Formula & Space group & Case & Theory & Remark & Result & experimental value \\
\hline
Ca3LaTa3O12 & R3m & - & AM05 & - & effective mass of electrons 0.74 m₀ & - \\
TiS2 & Pa-3 & - & GFN1-xTB (tight binding) & - & volume per atom 16.5 Å³/atom & TiS2 (C2/m): volume = 39.12 Å³/atom (diffraction) \\
trigonal ordered Ge0.25Si0.75C & P3m1, trigonal & +1.5% uniaxial strain parallel to [0001] & WC & - & hole effective mass mh* harmonically averaged over directions 0.567 m₀ & - \\
macedonite (lead(II) titanate) & - & (001)-plane biaxial strain: -2% & DFT (r2SCAN) & - & volume per atom 13.4 Å³/atom & unstrained PbTiO3 (P4mm): volume = 12.63 Å³/atom (diffraction) \\
ilmenite-type ZnSiO3 & R-3 & - & DFT-PBEsol & - & ΔEf -2.25 eV atom⁻¹ & ZnSiO3 (phase not stated): formation enthalpy = -1260 kJ/mol (298 K) \\
trigonal Sc2InN3 & P-3m1, trigonal & (10-10)-plane biaxial strain: -1% & DFT-PBEsol & - & static dielectric constant 42.9 & - \\
rhombohedral Pb3Ge3WO12 & R3, rhombohedral & - & PET-OMat-S (machine-learned potential) & without LO-TO splitting & maximum zone-center phonon frequency (no LO-TO splitting) 828 cm^-1 & - \\
sodium tetrachlorobismuthate & - & sheet, both in-plane lattice constants changed by +1% & LAK & - & IP 7.90 eV & - \\
rhombohedral Na2Fe3PdO6 & R-3m, rhombohedral & - & DFT (r2SCAN) & - & maximum local spin moment 3.670 μB & - \\
orthorhombic MnFeNi2 & Cmmm, orthorhombic & +2.4% biaxial strain in (100), no Poisson relaxation & DFT-PBEsol & - & density of electronic states g(E) within roughly 0.4 eV on either side of the Fermi level 1.045 states/eV per atom; maximum local spin moment 2.968 μB; ΔE vs. the undeformed cell 17.45 meV atom⁻¹; mean in-plane stress (negative in compression) 10.20 GPa & - \\
tetragonal Ba3RuCrO7 & I4mm, tetragonal & - & PBE+U & - & volume per atom 14.5 Å³/atom & - \\
tetragonal VMoN2 & P4/mmm, tetragonal & constrained to the TiMoN2 lattice & DFT (LDA) & - & density of electronic states g(E) within roughly 0.2 eV on either side of the Fermi level 0.854 states/eV per atom; average vF 3.841 10⁵ m/s; maximum local spin moment 0.001 μB & - \\
HfPtS4 & - & sheet & rSCAN & - & E_vac − E_CBM 5.37 eV & - \\
trigonal NbSiC2 & P3m1, trigonal & - & LAK & - & density of electronic states g(E) within roughly 0.4 eV on either side of the Fermi level 0.310 states/eV per atom & - \\
cubic double perovskite Rb2AgSbBr6 & - & - & LAK & - & effective mass of electrons 0.29 m₀ & - \\
HfWO5 & Pm & +2% biaxial strain in the (100) plane & DFT-PBE & - & volume per atom 14.4 Å³/atom & - \\
rhombohedral Sc2AlGaO6 & R-3, rhombohedral & external pressure of 15 GPa & DFT-PBEsol & - & hole effective mass mh* harmonically averaged over directions 1.084 m₀ & - \\
trigonal Cd5HgS6 & P3m1, trigonal & - & GLLB-SC & - & hole effective mass mh* harmonically averaged over directions 0.417 m₀ & - \\
bcc nickel & - & - & MEAM (force field) & doubtful: the cell is unstable against strain in DFT & shear modulus (VRH average) 51.95 GPa; Young's modulus (Voigt–Reuss–Hill average) 142.6 GPa; Poisson's ratio (Voigt–Reuss–Hill average) 0.373 & Ni (Fm-3m): shear modulus = 77 GPa (annealed), Young's modulus = 210 GPa (approximate); Ni (phase not stated): Poisson's ratio = 0.31 (polycrystal, 298 K, wrought, value given for metal and its alloys) \\
monoclinic NaCo3F7 & C2/c, monoclinic & - & PBE+U & - & volume per atom 12.7 Å³/atom & - \\
fluorite-type PtGa2 & Fm-3m & - & DFT (r2SCAN) & without LO-TO splitting & maximum zone-center phonon frequency (no LO-TO splitting) 166 cm^-1 & - \\
hexagonal MgCo6Ga6 & P6/mmm, hexagonal & - & DFT-PBEsol & - & density of electronic states g(E) within roughly 0.4 eV on either side of the Fermi level 0.977 states/eV per atom; spin polarization near EF -51.47 %; maximum local spin moment 0.606 μB & - \\
rhombohedral MgCu2Zn2O5 & R3m, rhombohedral & - & MACE-MPA-0 (machine-learned potential) & - & incompressibility 122 GPa & - \\
TaVN2 & Pmm2 & - & WC & - & density of electronic states g(E) within roughly 0.2 eV on either side of the Fermi level 0.099 states/eV per atom & - \\
tetragonal tungsten triselenide & P4/ncc, tetragonal & -1.5% biaxial strain in (001), no Poisson relaxation & PBE+D3(BJ) & - & ΔE vs. the undeformed cell 7.016 meV atom⁻¹; mean in-plane stress (negative in compression) -2.624 GPa & - \\
B2 ZrRu & - & - & DFT (LDA) & - & theoretical density 9.714 g/cc; mean NN distance 2.774 Å; lattice constant a 3.203 Å; average distance from the Zr site to its 8 nearest neighbors 2.774 Å & a = 3.253 Å (diffraction) \\
B2 cobalt monoaluminide & - & constrained to the CoFe lattice & DFT-PBE & - & shear modulus (VRH average) 118.2 GPa; Young's modulus (Voigt–Reuss–Hill average) 293.0 GPa; second-order elastic constant C11 303.6 GPa; second-order elastic constant C12 129.9 GPa; second-order elastic constant C44 145.2 GPa; maximum local spin moment 0.000 μB & unstrained CoAl (B2, Pm-3m): Young's modulus = 300 GPa (250 K) \\
orthorhombic GePb8C & Imm2, orthorhombic & - & DFT-PBEsol & - & density of electronic states g(E) within roughly 0.2 eV on either side of the Fermi level 0.437 states/eV per atom & - \\
monoclinic LiGaSTe & Pm, monoclinic & - & DFT-PBE & doubtful: the cell's symmetry or starting geometry may have kept it from a lower structure & theoretical density 3.807 g/cc; mean NN distance 2.453 Å; lattice constant a 5.857 Å; unit cell dimension b 3.829 Å; c 9.213 Å; angle between the a and c axes of the conventional cell 93.91 ° & - \\
trigonal CdZn3S2Se2 & P3m1, trigonal & - & DFT-PBE & - & ΔEf -0.68 eV atom⁻¹ & - \\
trigonal ordered GaSe0.25S0.75 & P3m1, trigonal & - & PBE+D3(BJ) & without LO-TO splitting & maximum zone-center phonon frequency (no LO-TO splitting) 350 cm^-1 & - \\
zinc-blende beryllium monoxide & - & (111)-plane biaxial strain: -1.6% & Tersoff (force field) & - & volume per atom 7.2 Å³/atom & unstrained BeO (P63mc): volume = 6.90 Å³/atom (diffraction) \\